We ran GGA-PBEsol on M-yttrium niobate and found that its K0 is 154 GPa.
When Ni2Ge2TeSe (P21) (in the unit cell of Pt2Ge2TeSe) is calculated with PBEsol+DMFT, the maximum PM-phase persistent d-shell moment is 0.065 μ_B, the max. instantaneous d moment is 1.042 μ_B and the quasiparticle mass enhancement factor m*/mb is 1.212.
When neon (P63/mmc) is calculated with HSE06+D3, the effective mass of electrons is 0.76 m_e. Measurements on Ne (solid, Fm-3m) find an electron mass of 0.5 m_e (from Wannier series of CH3I impurity, impurity exciton spectra).
When Fe3Si2 (R-3m) is calculated with r²SCAN (remark: doubtful: it includes the strain energy of another functional's geometry), the formation energy per atom is -0.15 eV per atom.
We ran GGA-PBEsol on Mo4AlRuN2 (P-6m2) and found that its atomic volume is 12.4 A^3/atom.
When NiNbO3 (R-3c) is calculated with r²SCAN, the formation energy per atom is -2.02 eV per atom.
When C24H22N2O4 (P-1) (at p = 1.5 GPa) is calculated with rVV10, the atomic volume is 8.1 A^3/atom. Experimentally, C24H22N2O4 (P-1) at ambient pressure has a volume of 9.49 Å³/atom (293 K, diffraction).
When USbBi (P4/nmm) (under biaxial strain of +1.2% in the (001) plane) is calculated with GGA-PBEsol, the a-axis lattice constant is 4.405 angstrom, the unit cell dimension c is 8.581 angstrom, the D_calc is 11.35 g/cm³, the mean nearest-neighbour (NN) spacing is 3.074 angstrom, the minimum distance from Sb to its nearest neighbors is 3.053 angstrom and the maximum first-shell bond length around antimony is 3.149 angstrom.
We ran r2SCAN+D3(BJ) on C6H7NO3 (P21/m) (at p = 6 GPa) and found that its lowest q = 0 optical phonon frequency ν_opt (minus sign if imaginary) is -111.2 cm⁻¹.
When MgHfTe2 (P63/mmc) is calculated with PET-OMat-S (machine-learned potential), the formation energy per atom is -0.65 eV per atom.
We ran rVV10 on CaVMnP2 (I-4m2) (remark: doubtful: it relaxed to a cell whose proportions differ from the given one's by over 8%) and found that its formation energy per atom is -0.76 eV per atom.
When Si4CN3 (Cmmm) is calculated with PET-MAD-S 1.6 (machine-learned potential), the K0 is 219 GPa.
We ran r²SCAN on americium dibromide (P21/c) and found that its θD^el is 130.2 K.
When PdTe5 (C2/m) (+2% biaxial strain in the (001) plane) is calculated with GGA-PBEsol (remark: doubtful: it relaxed to a cell whose proportions differ from the given one's by over 8%), the atomic volume is 27.9 A^3/atom.
When TiPdSi (Pnma) is calculated with LDA (remark: doubtful: it includes the strain energy of another functional's geometry), the formation energy per atom is -0.93 eV per atom.
We ran rMS-RPBEl on Re3Co (P63/mmc) (in the unit cell of Mn3Co) and found that its mean density of states in a window of roughly ±0.2 eV centred on EF is 0.655 states/eV per atom.
When Ti3Ni4 (I4/mmm) (in the unit cell of Ti3Pd4) is calculated with PET-OMat-S (machine-learned potential), the GH is 34.18 GPa, the Young's modulus (Voigt–Reuss–Hill average) is 83.66 GPa, the elastic modulus C11 is 87.89 GPa, the elastic modulus C12 is 39.24 GPa, the elastic modulus C13 is 29.83 GPa and the elastic modulus C33 is 82.21 GPa.
When Ir5Co (Amm2) (parallel spin alignment) is calculated with OFR2, the mean density of states in a window of roughly ±0.4 eV centred on EF is 1.254 states/eV per atom, the spin polarization around the Fermi energy is 1.89 % and the largest atomic spin magnetic moment is 1.465 μ_B.
We ran HSE on Co3Pt3Cu (Cm) and found that its calculated bandgap energy is 0.00 eV.
We ran LDA on WTiSe4 (Cmmm) and found that its mean density of states in a window of roughly ±0.2 eV centred on EF is 0.750 states/eV per atom.
When TlNiGaF6 (P312) is calculated with DD-RSH-CAM, the magnetic moment per atom is 0.22 μB/atom.
We ran GGA-PBEsol on NaLiZnS2 (P3m1) (+0.75% biaxial strain in the (0001) plane) and found that its directionally averaged hole effective mass (harmonic mean) is 0.687 m_e, its energy relative to the unstrained structure is 0.708 meV per atom and its average in-plane stress (σxx + σyy)/2 (tensile > 0) is 0.834 GPa.
When In6WO12 (R-3) (under biaxial strain of +1.6% in the (10-10) plane) is calculated with r²SCAN, the energy relative to the unstrained structure is 4.584 meV per atom and the average in-plane stress (σxx + σyy)/2 (tensile > 0) is 3.840 GPa.
We ran GGA-PBEsol on Y2MnS4 (Fd-3m) (uniaxial [001] strain of +3%) and found that its uniaxial tensile stress (negative in compression) is 1.770 GPa.
We ran PET-MAD-S 1.6+D3(BJ) (machine-learned potential) on Rb6GaBAs4 (C2) and found that its formation energy per atom is -0.53 eV per atom.
We ran MACE-MPA-0 (machine-learned potential) on LaZn2GaAl (Imm2) (remark: without LO-TO splitting) and found that its highest Γ-point phonon frequency is 249 cm⁻¹.
When KNaSr2Cl6 (R3) is calculated with HSE, the a-axis lattice constant is 7.451 angstrom, the unit cell dimension c is 19.75 angstrom, the D_calc is 2.361 g/cm³, the mean nearest-neighbour (NN) spacing is 2.894 angstrom, the minimum distance from Sr to its nearest neighbors is 2.870 angstrom and the maximum first-shell bond length around strontium is 2.934 angstrom.
We ran EAM (force field) on WMo3 (P2/m) (+0.75% uniaxial strain along [001]) and found that its atomic volume is 15.8 A^3/atom.
We ran LDA+U on dicesium uranyl tetrachloride (C2/m) (under biaxial strain of +0.75% in the (001) plane) and found that its calculated bandgap energy is 3.12 eV.
We ran r²SCAN on CaLaFe4Ge4 (P4/mmm) and found that its transverse acoustic velocity vT in polycrystalline form is 2.683 km s⁻¹ and its θD^el is 341.0 K.
When LaMnO3 (Imma) is calculated with r²SCAN, the D_calc is 6.704 g/cm³, the mean nearest-neighbour (NN) spacing is 2.071 angstrom, the a-axis lattice constant is 5.504 angstrom, the lattice constant b is 7.808 angstrom, the unit cell dimension c is 5.576 angstrom and the average distance from the Mn site to its 6 nearest neighbors is 1.989 angstrom. Measurements on LaMnO3 (Pnma) find a density of 6.57 g/cm³.
When Sc6As4TeS (C2/m) (uniaxial [001] strain of -1%) is calculated with GGA-PBEsol, the mean density of states in a window of roughly ±0.4 eV centred on EF is 0.341 states/eV per atom, the energy relative to the unstrained structure is 0.852 meV per atom and the uniaxial tensile stress (negative in compression) is -1.319 GPa.